## HfO4Zr (P21), (001) biaxial strain, ε = -1.2%
PBEsol results
cell length a: 5.042 angstrom
b lattice parameter: 5.125 angstrom
cell parameter along the c axis: 5.326 angstrom
mass density: 8.159 g cm⁻³
average distance from each atom to its closest neighbor: 2.058 angstrom
shortest O–X distance (X in the first shell): 2.015 angstrom

## SnGe3O8 (C2/m), -1% biaxial strain in the (001) plane
PBE results
cell length a: 9.010 angstrom
b lattice parameter: 5.943 angstrom
cell parameter along the c axis: 4.637 angstrom
mass density: 6.215 g cm⁻³
average distance from each atom to its closest neighbor: 1.914 angstrom
shortest O–X distance (X in the first shell): 1.887 angstrom

## BaC2MgO6 (R-3m), (10-10) biaxial strain, ε = +1.5%
PBE results
cell length a: 5.066 angstrom
cell parameter along the c axis: 17.12 angstrom
mass density: 3.645 g cm⁻³
average distance from each atom to its closest neighbor: 1.542 angstrom
shortest Ba–X distance (X in the first shell): 2.975 angstrom
distance from barium to the furthest atom in its first coordination sphere: 3.358 angstrom
lab value: unstrained BaC2MgO6 (norsethite): density 3.84 g/cm³; unstrained BaC2MgO6 (R-3m): a = 5.022, c = 16.77 Å (diffraction)

## CsCl-type AuCs (Pm-3m)
r2SCAN results
cell length a: 4.281 angstrom
mass density: 6.982 g cm⁻³
average distance from each atom to its closest neighbor: 3.707 angstrom
lab value: a = 4.258 Å (293 K, diffraction), density 7.065 g/cm³ (CsCl type)

## Ge3Ni2Pt2Si (Pm)
PBE results
cell length a: 5.533 angstrom
b lattice parameter: 3.610 angstrom
cell parameter along the c axis: 6.029 angstrom
mass density: 10.39 g cm⁻³
average distance from each atom to its closest neighbor: 2.420 angstrom
∠(a, c) of the conventional cell: 90.45 deg

## Hf4SnZn (C2/m), (001) biaxial strain, ε = +3%
PBEsol results
cell length a: 10.95 angstrom
b lattice parameter: 3.755 angstrom
cell parameter along the c axis: 6.411 angstrom
mass density: 11.89 g cm⁻³
average distance from each atom to its closest neighbor: 2.959 angstrom
shortest Sn–X distance (X in the first shell): 3.000 angstrom

## O8ScTa2Y (P2), uniaxial strain ∥ [010]: +1.6%
PBEsol results
cell length a: 4.927 angstrom
b lattice parameter: 5.741 angstrom
cell parameter along the c axis: 5.172 angstrom
mass density: 7.088 g cm⁻³
average distance from each atom to its closest neighbor: 1.966 angstrom
shortest Y–X distance (X in the first shell): 2.185 angstrom

## Ruddlesden–Popper K2La2O10Ti3, (110) biaxial strain, ε = +1.6%
PBE results
cell length a: 3.925 angstrom
cell parameter along the c axis: 30.53 angstrom
mass density: 4.658 g cm⁻³
average distance from each atom to its closest neighbor: 2.086 angstrom
shortest Ti–X distance (X in the first shell): 1.764 angstrom
distance from titanium to the furthest atom in its first coordination sphere: 1.963 angstrom
lab value: unstrained K2La2O10Ti3 (Ruddlesden-Popper type, I4/mmm): a = 3.877, c = 29.824 Å

## Ag3Fe2MnO6 (P-3m1)
PBE+U results
cell length a: 3.093 angstrom
cell parameter along the c axis: 18.74 angstrom

## AlAs2Ga2Sb (P3m1)
r2SCAN results
cell length a: 4.121 angstrom
cell parameter along the c axis: 10.12 angstrom
mass density: 4.888 g cm⁻³
average distance from each atom to its closest neighbor: 2.485 angstrom
shortest Ga–X distance (X in the first shell): 2.447 angstrom
distance from gallium to the furthest atom in its first coordination sphere: 2.578 angstrom

## CGe2Si2Sn (P3m1), (0001) biaxial strain, ε = +2%
r2SCAN results
cell length a: 3.876 angstrom
cell parameter along the c axis: 9.279 angstrom
mass density: 4.568 g cm⁻³
average distance from each atom to its closest neighbor: 2.213 angstrom
shortest Ge–X distance (X in the first shell): 2.381 angstrom
distance from germanium to the furthest atom in its first coordination sphere: 2.648 angstrom

## ScZnTlC2 (P-4m2), at 5 GPa
PBE results
cell length a: 3.840 angstrom
cell parameter along the c axis: 5.445 angstrom
mass density: 7.006 g cm⁻³
average distance from each atom to its closest neighbor: 2.264 angstrom
shortest C–X distance (X in the first shell): 2.196 angstrom
distance from carbon to the furthest atom in its first coordination sphere: 2.196 angstrom

## RbYS2 (R-3m), -1% biaxial strain in the (11-20) plane
PBE results
cell length a: 4.055 angstrom
cell parameter along the c axis: 22.80 angstrom
mass density: 3.631 g cm⁻³
average distance from each atom to its closest neighbor: 2.893 angstrom
shortest S–X distance (X in the first shell): 2.758 angstrom
distance from sulfur to the furthest atom in its first coordination sphere: 2.776 angstrom
lab value: unstrained RbYS2 (R-3m): a = 4.044 Å (X-ray diffraction)

## CaSb2Zn2 (P-3m1), (0001) biaxial strain, ε = +3%
LDA results
cell length a: 4.500 angstrom
cell parameter along the c axis: 7.075 angstrom
mass density: 5.545 g cm⁻³
average distance from each atom to its closest neighbor: 2.790 angstrom
shortest Zn–X distance (X in the first shell): 2.695 angstrom
distance from zinc to the furthest atom in its first coordination sphere: 2.732 angstrom
lab value: unstrained CaSb2Zn2 (P-3m1): a = 4.441 Å

## CuHg3S4 (Pmm2), (010) biaxial strain, ε = -2%
PBEsol results
cell length a: 3.898 angstrom
b lattice parameter: 8.242 angstrom
cell parameter along the c axis: 5.579 angstrom
mass density: 7.352 g cm⁻³
average distance from each atom to its closest neighbor: 2.378 angstrom
shortest S–X distance (X in the first shell): 2.245 angstrom

## Al3Ga5N8 (Cm), uniaxial strain ∥ [001]: +0.75%
PBEsol results
cell length a: 11.61 angstrom
b lattice parameter: 3.149 angstrom
cell parameter along the c axis: 11.00 angstrom
mass density: 5.079 g cm⁻³
average distance from each atom to its closest neighbor: 1.915 angstrom
shortest N–X distance (X in the first shell): 1.896 angstrom